formula	space group	case	functional	result	lab value
Y2AgGaO5	P31m	-	DFT-r2SCAN	heat of formation -2.8 eV/atom	-
Gd25Rh53	P-3m1	-	DFT-r2SCAN	ρ 11.31 g/cm^3; formation energy with respect to competing phases 2 meV atom⁻¹; cohesive energy E_c 5.69 eV/atom; DOS at the Fermi level 0.56 per eV per atom	-
MgNi6SnN2	Fm-3m	-	DFT-r2SCAN	volume per atom 11 Å^3/atom	-
KLiAgSbSeS3	P1	-	r2SCAN+rVV10	ρ 3.77 g/cm^3; formation energy with respect to competing phases 25 meV atom⁻¹; cohesive energy E_c 3.29 eV/atom	-
LiCuI2	I-42d	-	DFT-r2SCAN	total magnetic moment per atom 0.0 Bohr magnetons per atom	-
Tl11Nb8Se16	R3m	-	r2SCAN+rVV10	volume per atom 25 Å^3/atom	-
Ti2TaN3	C2/m	-	DFT-r2SCAN	heat of formation -1.7 eV/atom	-
BaBi2O4	C2/m	-	r2SCAN+rVV10	ρ 7.80 g/cm^3; formation energy with respect to competing phases -11 meV atom⁻¹; cohesive energy E_c 4.55 eV/atom	-
chalcopyrite ZnSiSb2	-	-	DFT-r2SCAN	ρ 5.09 g/cm^3; formation energy with respect to competing phases 47 meV atom⁻¹; cohesive energy E_c 2.82 eV/atom	-
YPt5Si	P4/mmm	(113) surface	DFT-r2SCAN	electron work function 4.9 eV	-
La5As4Se	Immm	-	r2SCAN+rVV10	total magnetic moment per atom 0.0 Bohr magnetons per atom	-
Ti6Ru6OsAl	R-3	(12-32) face	DFT-r2SCAN	surface energy σ 3.1 J/m²	-
Ni20Zn2GaB6	Fm-3m	-	DFT-r2SCAN	heat of formation -0.3 eV/atom	-
Ba2In2O5	Ama2	-	r2SCAN+U	volume per atom 17 Å^3/atom	Ba2In2O5 (Ima2): volume 16.97 Å³/atom (diffraction)
WPt10Au4	C2/m	-	DFT-r2SCAN	heat of formation -0.1 eV/atom	-
Au8Ge7P9	Pc	(100) face	DFT-r2SCAN	surface energy σ 0.5 J/m²	-
MnFeSi	Pnma	-	DFT-r2SCAN	volume per atom 12 Å^3/atom	-
Ca4NbO4	I4/mmm	-	DFT-r2SCAN	E_surf for the lowest-energy termination of the most easily formed face 0.78 J/m²	-
Ni2PdTe2	P21/m	-	DFT-r2SCAN	ρ 8.40 g/cm^3; formation energy with respect to competing phases 33 meV atom⁻¹; cohesive energy E_c 3.80 eV/atom; DOS at the Fermi level 0.71 per eV per atom	-
AgTa3V2O13	P1	-	DFT-HSE06	calculated electronic band gap 3.7 eV	-
Ta4FeSiB2	I4/mcm	(102) face	DFT-r2SCAN	surface energy σ 3.1 J/m²	-
Al2Te3	Cc	-	r2SCAN+rVV10	volume per atom 32 Å^3/atom	-
Sr3YBiSe3	I-43m	-	DFT-HSE06	calculated electronic band gap 1.3 eV	-
TiGeO4	Cmmm	(100) face	DFT-r2SCAN	surface energy σ 0.8 J/m²	-